Simulation summary

GeSi4C5 [R3m] was studied in PET-OMat-S (machine-learned potential), where its formation energy equals -0.1 eV atom⁻¹. In the lab, CaSi2 (P-3m1) shows a volume of 22.25 Å³/atom (diffraction). calcium disilicide (CaSi2) [I41/amd] was studied in PET-MAD-S 1.6 (machine-learned potential), where its V/N equals 20 Å3/atom. Ga4Al4P3As5 [Pm] (+1.6% uniaxial strain along [010], other dimensions held) was studied in GGA-PBEsol, where its calculated E_gap equals 0.9 eV. In the lab, ZnS (P63mc) shows a band gap of 3.91 eV (2H, 2 K, gap at Gamma). wurtzite ZnS [P63mc] was studied in TASK, where its calculated minimum direct band gap equals 3.997 eV. Within PET-MAD-S 1.6 (machine-learned potential), MoNbN2 [P-6m2] (+3.38% shear strain between [0001] and [11-20]) is found to have an elastic strain energy of 5.414 meV/atom and a shear component of the stress tensor of 4.980 GPa. ordered Cs0.5Na1.5S [C2/m] (on the lattice of CsAg3S2) was studied in PET-OMat-S (machine-learned potential) (remark: without LO-TO splitting), where its highest optical phonon frequency at Γ equals 305 cm^-1. Within revPBE+D3(BJ), lithium gallium diselenide (LiGaSe2) [Ima2] is found to have a me* of 0.14 m₀. Ni3Fe [R-3m] was studied in vdW-DF (remark: doubtful: it includes the strain energy of another functional's geometry), where its formation energy equals 0.0 eV atom⁻¹. Be3ZnO4 [Amm2] was studied in r²SCAN, where its calculated minimum direct band gap equals 4.231 eV. Within TPSS, Mg6Zn2Te7Se [Imm2] is found to have a me* of 0.29 m₀. Within GGA-PBEsol, InCu3O2 [R-3m] (+3.6% biaxial strain in the (0001) plane, other dimensions held) is found to have a minimum optical phonon frequency ω_min at the Γ point (imaginary modes negative) of 33.90 cm^-1. Pt3Ni3GeSi2 [Pm] was studied in MACE-MPA-0 (machine-learned potential), where its minimum optical phonon frequency ω_min at the Γ point (imaginary modes negative) equals 61.91 cm^-1. When KI (rocksalt, Fm-3m) is measured, the band gap is 6.2 eV. Within WC, potassium iodide (KI) [P63/mmc] is found to have a calculated E_gap of 3.7 eV. Measurements on unstrained TiO2 (rutile, P42/mnm) find a highest zone-centre phonon of 826 cm⁻¹ (Raman). rutile titanium(IV) oxide [P42/mnm] (-1% uniaxial strain along [001]) was studied in Buckingham (force field) (remark: without LO-TO splitting), where its highest optical phonon frequency at Γ equals 871 cm^-1. Within rev-vdW-DF2, Sn2S3O12 [R-3] (-3% biaxial strain in the (0001) plane) is found to have an ε⊥ (normal to the (0001) plane) of 9.663 %. Within GW (G0W0@PBEsol), ordered Ge0.5Si0.5O2 [Cmmm] (+3% uniaxial strain along [010], other dimensions held) is found to have a calculated E_gap of 4.6 eV.